Simulation summary

Within PBEsol+SOC, CoAlGe [P4/nmm, No. 129] is found to have a net magnetic moment of 0.15 μB/atom.
Within PET-OMAD-S (machine-learned potential), NiS [Fm-3m, No. 225] is found to have a volume of 12.6 Å³/atom. In the lab, NiS (R3m) shows a volume of 14.02 Å³/atom (diffraction).
RbY2TlS4 [P-6m2, No. 187] was studied in r2SCAN, where its hole mass (harmonic mean over directions) equals 1.025 m_e.
In4Co4BiSb3 [P-43m, No. 215] ([110] axis strained by +2%, remaining dimensions unchanged) was studied in r2SCAN+SOC, where its density of states within about 0.4 eV of the Fermi level equals 0.766 states/eV per atom, its energy relative to the unstrained cell equals 3.486 meV/atom and its uniaxial stress, positive in tension equals 2.748 GPa.
Within PBEsol, GaPSSe3 [P1, No. 1] is found to have a hole mass (harmonic mean over directions) of 0.594 m_e, a shear modulus (Hill average) of 14.70 GPa, a Young's modulus (Hill average) of 36.02 GPa, a Poisson's ratio (Hill average) of 0.225 and a longitudinal speed of sound in a polycrystal of 3.156 km/s.
Within PET-OMat-S (machine-learned potential), Sc2HfN [Immm, No. 71] (biaxial ε_∥ = -2.4%, (001) plane) is found to have an energy relative to the unstrained cell of 18.69 meV/atom and a mean in-plane stress, positive in tension of -7.178 GPa.
Pd2InF8 [C2/m, No. 12] (under uniaxial strain of +1% in the [010] direction) was studied in PET-MAD-S 1.6 (machine-learned potential) (remark: without LO-TO splitting), where its highest zone-center phonon frequency equals 581 cm-1.
Na2Li2SrP2 [R-3m, No. 166] was studied in revTPSS (remark: doubtful: it includes the strain energy of another functional's geometry), where its formation energy equals -0.74 eV/atom.
Within PET-OMAD-S (machine-learned potential), InAl4P3Bi2 [R3m] is found to have an elastic constant C44 of 16.99 GPa, a Poisson's ratio (Hill average) of 0.338, a longitudinal speed of sound in a polycrystal of 4.244 km/s, a transverse speed of sound in a polycrystal of 2.100 km/s and an elastic Debye temperature of 238.4 K.
Within PBEsol, CaSe [F-43m] is found to have a mean electronic relative permittivity of 3.983, a long-wavelength refractive index (mean over directions) of 1.996 and a birefringence (extraordinary less ordinary index) of 0.000. In experiments on CaSe (B1, Fm-3m), the refractive index is 2.274 (at 589 nm). In experiments on CaSe (rock-salt, Fm-3m), the electronic permittivity is 5.1.
Cu4Bi [I4/m, No. 87] was studied in MACE-MPA-0 (machine-learned potential) (remark: without LO-TO splitting), where its highest zone-center phonon frequency equals 177 cm-1.
Within DD-PBE0, MgIn2GeN4 [I-42m] is found to have a calculated band gap of 1.83 eV.
MgAlGaSnAs4 [I-4] (at 2 GPa) was studied in HSE06, where its calculated band gap equals 1.70 eV.
Within HSE06, HgSnS2 [P4/mmm, No. 123] is found to have a density of states within about 0.4 eV of the Fermi level of 0.184 states/eV per atom.
ZnHg2O3 [Cc] was studied in PBEsol, where its volume equals 15.0 Å³/atom.
Within LDA, stannite Cu2CdSnS4 [I-42m] (at 6 GPa) is found to have a calculated band gap of 0.17 eV. When Cu2CdSnS4 (tetragonal, I-42m) at ambient pressure is measured, the band gap is 1.4 eV.
Within LDA, NbIrNiZn [I-4m2, No. 119] is found to have a volume of 13.4 Å³/atom.
Within HSE06, Pt2CuZn5 [I4/mmm, No. 139] is found to have a density of states within about 0.2 eV of the Fermi level of 0.235 states/eV per atom.
Within PBEsol, ZnPbSn2Te4 [P2/m, No. 10] is found to have a formation energy of -0.24 eV/atom.
Within PBEsol, Al3PSb2 [Imm2, No. 44] (biaxial ε_∥ = +1.5%, (001) plane) (remark: without LO-TO splitting) is found to have a highest zone-center phonon frequency of 404 cm-1.
CsLuSSe [R3m, No. 160] was studied in PBEsol (remark: doubtful), where its hole mass (harmonic mean over directions) equals 0.500 m_e.
AgCuIn2SeS3 [P1, No. 1] was studied in HSE06, where its mean electron effective mass equals 0.14 m_e.
Within r2SCAN, Pd3Au3Cu3InSn2 [P-1, No. 2] is found to have a volume of 16.2 Å³/atom.
Within rigid-ion Morse (force field), GeO2 [P1, No. 1] is found to have a volume of 22.4 Å³/atom. When GeO2 (P42/mnm) is measured, the volume is 9.22 Å³/atom (diffraction).
TaW2Cr [Imm2] was studied in AM05, where its formation energy equals 0.01 eV/atom.
Within EAM (force field), WMoNiAl [F-43m, No. 216] is found to have a longitudinal speed of sound in a polycrystal of 4.603 km/s, a transverse speed of sound in a polycrystal of 2.214 km/s and an elastic Debye temperature of 297.8 K.
Y3Zn2Ga [C2/m] was studied in r2SCAN, where its lattice constant a equals 8.727 Å, its lattice constant b equals 5.041 Å, its lattice constant c equals 6.191 Å, its density equals 5.697 g/cm³, its mean distance to the nearest neighbour equals 3.033 Å and its mean distance from Ga to its 8 nearest neighbours equals 3.086 Å.
Within PET-OMAD-S+D3(BJ) (machine-learned potential), Cu2ZrSeS2 [Cm, No. 8] is found to have a bulk modulus of 67 GPa.
ZrTi2CuIn2 [I4/mmm, No. 139] was studied in PBEsol, where its lowest optical phonon at the zone centre (negative if imaginary) equals 65.48 cm⁻¹.
KLi2SbSe2S2 [Fmm2, No. 42] was studied in PBEsol, where its mean electronic relative permittivity equals 5.244 and its long-wavelength refractive index (mean over directions) equals 2.290.
Within r2SCAN, AgNaCdSiS4 [I-4, No. 82] (remark: without LO-TO splitting) is found to have a highest zone-center phonon frequency of 517 cm-1.
Within PET-OMat-S (machine-learned potential), CaSnTe2 [R-3m, No. 166] is found to have an elastic constant C44 of 32.54 GPa, a Poisson's ratio (Hill average) of 0.250, a longitudinal speed of sound in a polycrystal of 3.610 km/s, a transverse speed of sound in a polycrystal of 2.085 km/s and an elastic Debye temperature of 214.1 K.